DFT results

We ran GGA-PBEsol on Si3C [C2/m, No. 12] (biaxially strained by +0.75% in the (001) plane) and found that its lattice parameter a is 12.83 Å, its b is 3.356 Å, its unit-cell parameter c is 6.055 Å, its theoretical density is 2.722 g/cm³, its average nearest-neighbor distance ⟨dNN⟩ is 1.967 Å and its minimum first-shell coordination distance d_min of Si is 1.989 Å.
When ordered Sr0.5Ca0.5SnO3 [Imm2, No. 44] is calculated with SevenNet-0+D3(BJ) (machine-learned potential), the volume per atom is 13 Å³/atom.
We ran DFT-LDA on Cd2SiS4 [I-42m] and found that its E_f is -0.7 eV/atom.
When TaZrMo2P4 [Pmm2, No. 25] is calculated with PET-OMAD-S (machine-learned potential), the E_f is -1.0 eV/atom.
We ran DFT-LDA on ordered Sr2OI1.5Br0.5 [Cm, No. 8] and found that its conduction-band effective mass is 0.29 m_e.
We ran PET-MAD-S 1.6 (machine-learned potential) on HfTaNb4N6 [P-6m2, No. 187] and found that its E_f is -1.4 eV/atom.
We ran optB88-vdW on YScTi [I4mm, No. 107] and found that its E_f is 0.2 eV/atom.
When In3Ga4P6As [R3m, No. 160] (biaxially strained by +1.5% in the (0001) plane) is calculated with HSE, the lattice parameter a is 4.077 Å, the unit-cell parameter c is 68.65 Å, the theoretical density is 4.457 g/cm³, the average nearest-neighbor distance ⟨dNN⟩ is 2.427 Å, the minimum first-shell coordination distance d_min of As is 2.487 Å and the longest As–X distance (X = first-shell neighbor) is 2.637 Å.
When ordered In0.4Ga0.2Al0.4Sb [Imm2, No. 44] is calculated with r²SCAN (remark: without LO-TO splitting), the highest Γ-point phonon frequency is 323 cm⁻¹.
When In3Al2As5 [R3m] (at 4 GPa) is calculated with SevenNet-l3i5+D3(BJ) (machine-learned potential), the frequency of the lowest Γ-point optical mode (negative values denote imaginary frequencies) is 24.74 cm⁻¹.
In experiments on Nb3Pt (Pm-3n), a = 5.155 Å and the density is 11.5 g/cm³. When A15 Nb3Pt is calculated with r²SCAN, the lattice parameter a is 5.169 Å, the theoretical density is 11.40 g/cm³ and the average nearest-neighbor distance ⟨dNN⟩ is 2.661 Å.
When Ag2Al2TeSe3 [C2] is calculated with HSE, the theoretical lowest direct bandgap is 2.170 eV.